According to PBE+D3(BJ), ordered WSe$_{0.25}$S$_{1.75}$ in Cm (-0.8% biaxial strain in the (100) plane) (remark: doubtful) has a CBM effective mass of 0.47 mₑ.

According to DFT-PBEsol, Na$_{6}$SnWO$_{8}$ in P2 (remark: doubtful) has a CBM effective mass of 0.96 mₑ.

At the DFT (LDA) level, Si$_{2}$CO$_{6}$ in C2 (-0.5% biaxial strain in the (001) plane) shows a CBM effective mass of 0.54 mₑ.

According to DFT-PBEsol, ScGaO$_{3}$ in C2/m has a CBM effective mass of 0.43 mₑ.

At the DFT (LDA) level, Mg2Zn3O5 in Imm2 (-0.75% biaxial strain in the (001) plane) shows a CBM effective mass of 0.25 mₑ.

At the PBE+U level, GeHf$_{3}$O$_{8}$ in Pmmm shows a CBM effective mass of 0.33 mₑ.

According to rev-vdW-DF2, ordered W$_{0.5}$Mo$_{0.5}$Te$_{2}$ in P$\bar{6}$m2 (-0.75% biaxial strain in the (0001) plane) has a CBM effective mass of 0.43 mₑ.

According to r2SCAN+D3(BJ), beta-BiI (+3.6% biaxial strain in the (100) plane, other dimensions held) has a CBM effective mass of 0.20 mₑ. Experimentally, BiI (C2/m) has an electron mass of 0.15 m_e (2.6e+18 carriers per cm³, in the basal plane, Shubnikov-de Haas cyclotron mass).

According to DFT-r2SCAN, MgCdZnTe3 in P3m1 (+1% biaxial strain in the (0001) plane) has a CBM effective mass of 0.14 mₑ.

According to GFN1-xTB (tight binding), 14H-SiC (-1.5% biaxial strain in the (10-10) plane) has a CBM effective mass of 0.64 mₑ. Experimentally, unstrained SiC (phase not stated) has an electron mass of 0.6 m_e.

According to DFT-PBE, B$_{4}$P$_{2}$AsSb in Cm (remark: doubtful) has a CBM effective mass of 0.31 mₑ.

At the rSCAN level, rock-salt CsF in Fm-3m shows a CBM effective mass of 0.42 mₑ.

At the PBE+SOC level, GeTeO$_{4}$ in Cmmm (at 15 GPa) (remark: doubtful: the gap is so narrow that the bands may be inverted) shows a CBM effective mass of 0.78 mₑ.

According to revPBE+D3(BJ), Li$_{4}$NH in I4$_{1}$/a (+1% biaxial strain in the (100) plane) has a CBM effective mass of 0.61 mₑ.

According to DFT-PBE, In$_{2}$GaAl$_{3}$N$_{6}$ in Cm (-2.4% biaxial strain in the (001) plane) has a CBM effective mass of 0.20 mₑ.

At the DFT (LDA) level, a nanosheet of GeP (+0.5% biaxial strain in its plane) shows a CBM effective mass of 0.25 mₑ.

According to DFT-PBEsol, ordered In$_{0.25}$Al$_{0.75}$N in Pm has a CBM effective mass of 0.25 mₑ.

At the RPBE level, SnGe2O6 in C222 shows a CBM effective mass of 0.38 mₑ.

At the optB88-vdW level, 2H-WS2 in P63/mmc (-1.5% biaxial strain in the (0001) plane) shows a CBM effective mass of 0.53 mₑ.

According to DFT-PBE, a sheet of MoSSe (+1.6% uniaxial strain in its plane, at right angles to a shortest lattice vector, other dimensions held) has a CBM effective mass of 0.49 mₑ.

At the DFT-r2SCAN level, ordered Ga$_{1.5}$Al$_{0.5}$O$_{3}$ in R3 shows a CBM effective mass of 0.30 mₑ.

At the RPBE level, ordered Sc$_{0.5}$In$_{0.5}$N in R$\bar{3}$m (remark: doubtful) shows a CBM effective mass of 0.22 mₑ.

According to DFT-PBEsol, LiAgCl2 in R-3m (-3% uniaxial strain along [0001], other dimensions held) has a CBM effective mass of 0.37 mₑ.

According to DFT-PBEsol, Ge3N4 in P31c (-0.75% uniaxial strain along [1-100]) has a CBM effective mass of 0.26 mₑ.

At the PW91 level, YScAl$_{2}$N$_{4}$ in C2 shows a CBM effective mass of 0.39 mₑ.

At the DFT-PBEsol level, YScAlN3 in Imm2 (remark: doubtful) shows a CBM effective mass of 0.28 mₑ.

At the DFT-r2SCAN level, In2Al2S5O in C2 (+2% uniaxial strain along [100]) shows a CBM effective mass of 0.18 mₑ.

At the DFT-PBEsol level, InGaAsP in Cm (-3% biaxial strain in the (010) plane, other dimensions held) shows a CBM effective mass of 0.07 mₑ.

At the DFT-PBEsol level, Mg$_{3}$PSb in P3m1 shows a CBM effective mass of 0.25 mₑ.

According to DFT-PBE, cubic perovskite CsPbI$_{3}$ has a CBM effective mass of 0.18 mₑ.

At the DFT-PBE level, Ag$_{2}$TeO$_{3}$ in C2/m (-2% uniaxial strain along [100]) shows a CBM effective mass of 0.88 mₑ.

According to DFT-r2SCAN, BaSrZr$_{2}$O$_{6}$ in P4/mmm (+1.8% shear strain between [100] and [001]) (remark: doubtful: the result may have an error that comes from the set-up or the analysis) has a CBM effective mass of 0.52 mₑ.